Simulation summary

PbFeO2 (P4/mmm)
functional: r²SCAN
volume: 14.1 Å³ per atom

orthorhombic In<sub>3</sub>PAs<sub>2</sub> (Imm2)
functional: GFN1-xTB (tight binding)
bulk modulus: 57 GPa

trigonal Bi<sub>6</sub>TeSe<sub>5</sub> (P3m1), -1.5% biaxial strain in the (0001) plane
functional: r2SCAN+D3(BJ)
calculated band gap: 0.00 eV

BiSbO4 (Cmmm)
functional: PET-OMat-S (machine-learned potential)
shear modulus (Hill average): 61.47 GPa
Young's modulus (Hill average): 160.7 GPa

tetragonal LiOH (P4/nmm), +2% biaxial strain in the (001) plane, other dimensions held
functional: r2SCAN+D3(BJ)
mean distance to the nearest neighbour: 1.293 Å
shortest distance from Li to its first shell of neighbours: 1.953 Å
longest distance from Li to its first shell of neighbours: 1.953 Å

tetragonal TaK<sub>2</sub>SbO<sub>6</sub> (P4/mmm)
functional: r²SCAN
volume: 12.6 Å³ per atom

SnVTiS<sub>6</sub>, atomically thin sheet, +2% biaxial strain in its plane
functional: GGA-PBEsol
work function: 5.90 eV

rhombohedral Sn<sub>2</sub>GeSiO<sub>6</sub> (R3)
functional: GGA-PBE
hole mass (harmonic mean over directions): 0.496 m_e

spinel Sn3N4 (Fd-3m), at 6 GPa
functional: r²SCAN
calculated smallest direct gap: 1.252 eV
experimental value: Sn3N4 (Fd-3m) at ambient pressure: band gap 1.6 eV (powder, soft X-ray absorption and emission spectroscopy)

orthorhombic AgCa (Cmcm), -0.5% biaxial strain in the (001) plane
functional: r²SCAN
longest distance from Ag to its first shell of neighbours: 3.208 Å
strain normal to the (001) plane: 0.460 %

tetragonal Au<sub>2</sub>Hf (I4/mmm)
functional: GGA-PBEsol
density: 17.73 g/cm³
mean distance to the nearest neighbour: 2.871 Å
lattice constant a: 3.521 Å
lattice constant c: 8.648 Å
mean distance from the Hf site to its 10 nearest neighbours: 2.880 Å
experimental value: a = 3.527, c = 8.663 Å (MoSi2 type)

orthorhombic W<sub>3</sub>V<sub>2</sub>TiN<sub>6</sub> (Imm2), -3% uniaxial strain along [001]
functional: MACE-MPA-0 (machine-learned potential)
energy relative to the unstrained cell: 13.75 meV/atom
uniaxial stress, positive in tension: -15.90 GPa